First-principles data

crystal; space group; case; observed; functional; remark; K_0 [GPa]
rhombohedral bismuth; -; -; bulk modulus 31.3 GPa (293 K); PBE; -; 29
SiGe; P63/mmc; -; -; GFN1-xTB (tight binding); -; 105
Cd3ZnSeTe3; R3m; -; -; Stillinger-Weber (force field); -; 48
AuAlSTe; R3m; -; -; PET-OMAD-S (machine-learned potential); -; 50
HfSi3C4; P-4m2; -; -; GFN1-xTB (tight binding); doubtful: the cell is unstable against strain in DFT; 167
barium aluminum niobate; Fm-3m; -; -; PBE; -; 159
YLiOSe; P3m1; -; -; PBE; -; 74
Zn3PbSSe2Te; Pm; -; -; PET-OMAD-S (machine-learned potential); -; 40
WC-type HfS; P-6m2; -; -; PBEsol; -; 168
Mg2CdZnS4; I-42m; -; -; PBE; -; 58
ScAl3O6; R3; -; -; SevenNet-l3i5+D3(BJ) (machine-learned potential); -; 219
MgSn2ZnO4; Pm; -; -; MACE-MPA-0 (machine-learned potential); -; 44
cubic caesium germanium chloride; Pm-3m; -; -; AM05; -; 28
cubic GeTe; Fm-3m; -; GeTe (R3m): bulk modulus 36.7 GPa (resonant ultrasound spectroscopy at room temperature); PBEsol; -; 56
Au3Ag3Sn2; Pm; -; -; PET-OMat-S (machine-learned potential); -; 74
Cd4Hg2S5Te; P3m1; -; -; PBE; -; 48
Rb4HCl3; P4/mmm; -; -; PBEsol; -; 16
CuAu-ordered Ga2PAs; -; -; -; MACE-MPA-0 (machine-learned potential); -; 76
ilmenite-type MgSnO3; R-3; -; -; PBE; -; 140
Pb3SSe2; P-3m1; -; -; LDA; -; 59
Ga3AsSb2; Imm2; on the lattice of In3AsSb2; -; PET-MAD-S 1.6 (machine-learned potential); -; 23
ScAlO3; R3c; -; ScAlO3 (Pnma): bulk modulus 218 GPa (isothermal equation of state from diffraction to 5.2 GPa); MACE-MPA-0 (machine-learned potential); -; 180
BeZn3S4; P3m1; -; -; PBEsol; -; 82
TiAlO3; R32; -; -; SevenNet-0 (machine-learned potential); -; 202
Sc3PbC; Pm-3m; -; -; PET-MAD-S 1.6 (machine-learned potential); -; 91
Mg2SnGeO6; R3; -; -; SevenNet-0 (machine-learned potential); -; 149
Mg7Zr; Fm-3m; -; -; EAM (force field); -; 52
Mn3SO6; R-3; -; -; CHGNet 0.3.0 (machine-learned potential); not the ground state; 208
willemite-II silicon nitride; I-43d; -; Si3N4 (P63/m): bulk modulus 259 GPa (single crystal, from elastic constants measured by Brillouin scattering); rev-vdW-DF2; -; 247
GaAlSb2; R3m; -; -; PET-OMat-S (machine-learned potential); -; 48
Ag2CuSn; P3m1; -; -; MACE-MPA-0 (machine-learned potential); -; 67
Sn4S7Se; R3m; -; -; PBE; -; 37